First-principles data

Formula & Symmetry & System & Theory & Remark & Volume per atom [Å3/atom] & experiment \\
\hline
antimonselite (Sb$_{2}$Se$_{3}$) & - & +1% uniaxial strain along [001] & rVV10 & - & 28.9 & unstrained Sb2Se3 (Pnma): volume 27.09 Å³/atom (diffraction) \\
tetragonal Sc$_{2}$RuIn & P4/mmm, no. 123 & - & DFT (PBEsol) & - & 18.8 & volume 19.23 Å³/atom (293 K, diffraction) \\
tetragonal FeO$_{4}$ & I$\bar{4}$2m, no. 121 & at 6 GPa & PET-OMat-S+D3(BJ) (machine-learned potential) & - & 11.1 & - \\
trigonal HfRuI$_{6}$ & P$\bar{3}$1m, no. 162 & +0.75% biaxial strain in the (0001) plane & HSE06+D3 & - & 38.4 & - \\
rhombohedral AlB$_{4}$N$_{5}$ & R3m, no. 160 & +1% biaxial strain in the (0001) plane & r2SCAN meta-GGA & - & 6.9 & - \\
zinc-blende MnN & - & - & r2SCAN meta-GGA & - & 9.5 & - \\
hexagonal Ga$_{2}$Sb & P6$_{3}$/mmc, no. 194 & - & PET-OMAD-S (machine-learned potential) & - & 21.4 & - \\
cubic AcSCl & F$\bar{4}$3m, no. 216 & +0.5% biaxial strain in the (111) plane & PET-OMat-S (machine-learned potential) & - & 29.4 & - \\
orthorhombic BaClBr & Pnma, no. 62 & - & r2SCAN meta-GGA & - & 33.7 & - \\
monoclinic Li$_{2}$CdSnSe$_{2}$Te$_{2}$ & C2, no. 5 & - & B3PW91 & - & 29.7 & - \\
hexagonal TiCuIn & P6$_{3}$/mmc, no. 194 & - & r2SCAN+SOC & - & 16.5 & - \\
tetragonal MnCoS$_{2}$ & P$\bar{4}$m2, no. 115 & - & rev-vdW-DF2 & - & 16.1 & - \\
trigonal HfZr$_{2}$Se$_{3}$Te$_{3}$ & P31m, no. 157 & - & r2SCAN+D3(BJ) & - & 28.2 & - \\
orthorhombic As$_{2}$SiO$_{5}$ & Cmc2$_{1}$, no. 36 & - & DFT (PBEsol) & doubtful & 13.8 & - \\
monoclinic Cu$_{2}$NiPbO$_{4}$ & P2/m, no. 10 & - & HSE06 hybrid DFT & not the ground state & 13.0 & - \\
monoclinic In$_{2}$Ga$_{2}$AsSb$_{2}$P & Pm, no. 6 & - & r2SCAN meta-GGA & - & 27.9 & - \\